Calculated properties

1. 2H-WSe2: r2SCAN+rVV10 formation enthalpy -0.61 eV per atom [measured: formation enthalpy -185.3 kJ/mol (298 K)]
2. tetragonal ZrNi2Pt intermetallic (space group I4/mmm, tetragonal): r2SCAN meta-GGA formation enthalpy -0.63 eV per atom